Formula  Symmetry  System  expt.  Functional  Remark  Result
CeHf  R-3m  -  -  PBEsol  -  electronic density of states near the Fermi level (within about 0.2 eV) 2.365 states/eV per atom; average Fermi velocity 2.729 10⁵ m/s
ZnB2CSi  Pmn21  +2.4% uniaxial strain along [100]  -  r²SCAN  -  electronic density of states near the Fermi level (within about 0.2 eV) 0.094 states/eV per atom
cubic LaFeO$_{3}$  -  -  LaFeO3 (Pnma): ordered moment 4.65 μB (for Fe, 43 K, neutron powder diffraction)  LAK  -  electronic density of states near the Fermi level (within about 0.2 eV) 0.194 states/eV per atom; spin polarization around the Fermi energy -11.07 %; maximum atom-resolved spin moment 4.143 μB
ordered Co$_{2}$Ge$_{0.5}$Si$_{0.5}$  C2/m  constrained to the Pt$_{4}$GeSi lattice  -  r²SCAN  -  electronic density of states near the Fermi level (within about 0.2 eV) 0.637 states/eV per atom; spin polarization around the Fermi energy -5.60 %; maximum atom-resolved spin moment 1.500 μB
rocksalt TaC  Fm$\bar{3}$m  biaxially strained by -0.8% in the (001) plane  -  WC  -  electronic density of states near the Fermi level (within about 0.2 eV) 0.319 states/eV per atom; average Fermi velocity 9.468 10⁵ m/s
Hg$_{2}$PBr  R3m  constrained to the Hg$_{2}$PI lattice  -  PBE+D3(BJ)  -  electronic density of states near the Fermi level (within about 0.2 eV) 0.128 states/eV per atom
Pd$_{3}$La$_{3}$TlGa$_{2}$  P$\bar{6}$  -  -  r²SCAN  -  electronic density of states near the Fermi level (within about 0.2 eV) 0.646 states/eV per atom
MnZnO2  P-6m2  -  -  PBEsol  not the ground state  electronic density of states near the Fermi level (within about 0.2 eV) 0.162 states/eV per atom; average Fermi velocity 3.354 10⁵ m/s; spin polarization around the Fermi energy 79.94 %; maximum atom-resolved spin moment 4.369 μB
MoSi3C4  P3m1  +1.5% shear strain between [11-20] and [1-100]  -  GFN1-xTB (tight binding)  -  electronic density of states near the Fermi level (within about 0.2 eV) 0.426 states/eV per atom; energy relative to the unstrained structure 0.688 meV atom⁻¹; shearing stress 1.280 GPa
Ag$_{2}$PbGeO$_{4}$  P$\bar{3}$m1  under 4 GPa pressure  -  PBE+D3  -  electronic density of states near the Fermi level (within about 0.2 eV) 0.350 states/eV per atom
Fe2ZrSi2  I4/mmm  +2.4% biaxial strain in the (001) plane, other dimensions held  -  LDA  -  electronic density of states near the Fermi level (within about 0.2 eV) 0.720 states/eV per atom
Pb$_{2}$SnNbO$_{6}$  P4/mmm  -  -  LAK  -  electronic density of states near the Fermi level (within about 0.2 eV) 0.464 states/eV per atom
Fe$_{2}$CoNi  Pmmm  -  -  TPSS  -  electronic density of states near the Fermi level (within about 0.2 eV) 0.934 states/eV per atom; average Fermi velocity 3.163 10⁵ m/s; spin polarization around the Fermi energy -55.00 %; maximum atom-resolved spin moment 2.547 μB
ordered NiGe$_{0.5}$Si$_{0.5}$  Pmc2$_{1}$  -  -  PBE  -  electronic density of states near the Fermi level (within about 0.2 eV) 0.282 states/eV per atom
Al$_{2}$Cu  P$\bar{3}$m1  (11$\bar{2}$0) biaxial strain, ε$_{∥}$ = +4.5%, ε$_{⊥}$ = 0  -  LDA  -  electronic density of states near the Fermi level (within about 0.2 eV) 0.265 states/eV per atom; average Fermi velocity 10.40 10⁵ m/s
A15 V$_{3}$Pb  -  +1.6% strain applied along the [111] axis  -  LDA (VWN)  -  electronic density of states near the Fermi level (within about 0.2 eV) 1.390 states/eV per atom
CoNi3Si4  R3  -  -  WC  -  electronic density of states near the Fermi level (within about 0.2 eV) 0.275 states/eV per atom
ordered NiSn$_{0.75}$Si$_{0.25}$  Pm  biaxially strained by +1.5% in the (010) plane  -  r²SCAN  -  electronic density of states near the Fermi level (within about 0.2 eV) 0.314 states/eV per atom; energy relative to the unstrained structure 2.434 meV atom⁻¹; average of the two in-plane principal stresses (tension taken as positive) 1.021 GPa
ZrHfCN  Cm  +2% biaxial strain in the (010) plane  -  PBE  -  electronic density of states near the Fermi level (within about 0.2 eV) 0.256 states/eV per atom; energy relative to the unstrained structure 15.74 meV atom⁻¹; average of the two in-plane principal stresses (tension taken as positive) 10.02 GPa
ordered Mo$_{0.25}$W$_{0.75}$  Ama2  -  -  r²SCAN+SOC  doubtful  electronic density of states near the Fermi level (within about 0.2 eV) 0.368 states/eV per atom
TiIrPd$_{2}$Si$_{4}$  Pm  biaxially strained by -1% in the (001) plane  -  r²SCAN  -  electronic density of states near the Fermi level (within about 0.2 eV) 0.245 states/eV per atom
La2Ag4AlGa  R-3m  on the lattice of La2Ag4PbGa  -  LDA  -  electronic density of states near the Fermi level (within about 0.2 eV) 0.436 states/eV per atom
Zn2Bi  I41/amd  -  -  PBE  -  electronic density of states near the Fermi level (within about 0.2 eV) 0.420 states/eV per atom
MnNiP  P-62m  +0.8% biaxial strain in the (10-10) plane  -  PBEsol  -  electronic density of states near the Fermi level (within about 0.2 eV) 0.608 states/eV per atom; spin polarization around the Fermi energy -63.78 %; maximum atom-resolved spin moment 2.291 μB; energy relative to the unstrained structure 1.302 meV atom⁻¹; average of the two in-plane principal stresses (tension taken as positive) 2.522 GPa
WN  P6$_{3}$mc  biaxially strained by +2% in the (0001) plane  -  PBEsol  -  electronic density of states near the Fermi level (within about 0.2 eV) 0.722 states/eV per atom; average Fermi velocity 3.699 10⁵ m/s; energy relative to the unstrained structure 12.28 meV atom⁻¹; average of the two in-plane principal stresses (tension taken as positive) 8.277 GPa
Pd2B  I4/mcm  -  -  r²SCAN  -  electronic density of states near the Fermi level (within about 0.2 eV) 0.369 states/eV per atom
Mg$_{2}$AuIn  Pmm2  biaxially strained by +1% in the (010) plane  -  WC  -  electronic density of states near the Fermi level (within about 0.2 eV) 0.328 states/eV per atom; average Fermi velocity 10.14 10⁵ m/s
PtPdNi$_{2}$Si$_{4}$  Pm  +2.25% strain applied along the [010] axis  -  PBEsol  -  electronic density of states near the Fermi level (within about 0.2 eV) 0.232 states/eV per atom; energy relative to the unstrained structure 2.478 meV atom⁻¹; tension-positive uniaxial stress 2.851 GPa
PtSn4  Ccce  -3.6% biaxial strain in the (001) plane  -  rSCAN  -  electronic density of states near the Fermi level (within about 0.2 eV) 0.267 states/eV per atom
MnPdCo$_{2}$  P4mm  -  -  PBE  -  electronic density of states near the Fermi level (within about 0.2 eV) 1.220 states/eV per atom; spin polarization around the Fermi energy -28.50 %; maximum atom-resolved spin moment 3.414 μB
Fe$_{2}$Co  Fmmm  biaxially strained by -0.75% in the (010) plane  -  PBEsol  -  electronic density of states near the Fermi level (within about 0.2 eV) 0.811 states/eV per atom; average Fermi velocity 3.501 10⁵ m/s; spin polarization around the Fermi energy -27.51 %; maximum atom-resolved spin moment 2.422 μB; energy relative to the unstrained structure 1.839 meV atom⁻¹; average of the two in-plane principal stresses (tension taken as positive) -3.331 GPa
CaTiB$_{4}$C$_{4}$  P4/m  -  -  PBE  -  electronic density of states near the Fermi level (within about 0.2 eV) 0.134 states/eV per atom